Computed values

LiAlH4 (Pbcn) by r2SCAN meta-GGA -> volume 8.0 Å³/atom; vs experiment: LiAlH4 (P21/c): volume 11.47 Å³/atom (diffraction)
KAgFeF6 (I-4) by r²SCAN+U -> volume 15.6 Å³/atom
Sr2ZnI6 (C2/m) by r2SCAN meta-GGA -> volume 44.6 Å³/atom
HfTi3O5 (C2/m) by r²SCAN+U -> volume 11.7 Å³/atom
MgCu2Ag (P3) by r2SCAN meta-GGA -> volume 14.9 Å³/atom
Li7Nb2O8 (P-1) by r2SCAN meta-GGA -> volume 9.8 Å³/atom
Ta4Ni7Ir7Se2 (Immm) by r²SCAN+rVV10 -> volume 14.6 Å³/atom
Cs2HgPb (Cmcm) by HSEsol -> volume 45.9 Å³/atom
Ni3AgAs3 (R-3m) by r²SCAN+rVV10 -> volume 15.0 Å³/atom
Zn2FeScO5 (P2/m) by r²SCAN+U -> volume 11.6 Å³/atom
CuCF6 (I4/mcm) by r²SCAN+rVV10 -> volume 12.8 Å³/atom
BaCo4N2 (Cmmm) by r2SCAN meta-GGA -> volume 12.5 Å³/atom
HfSi3 (Pmma) by r2SCAN meta-GGA -> volume 17.1 Å³/atom
Cu2RhO2F (P-1) by r2SCAN meta-GGA -> volume 11.9 Å³/atom
TiMo4Ga2 (Pm) by r2SCAN meta-GGA -> volume 15.1 Å³/atom
Cu2CSe3 (C2) by r²SCAN+rVV10 -> volume 19.5 Å³/atom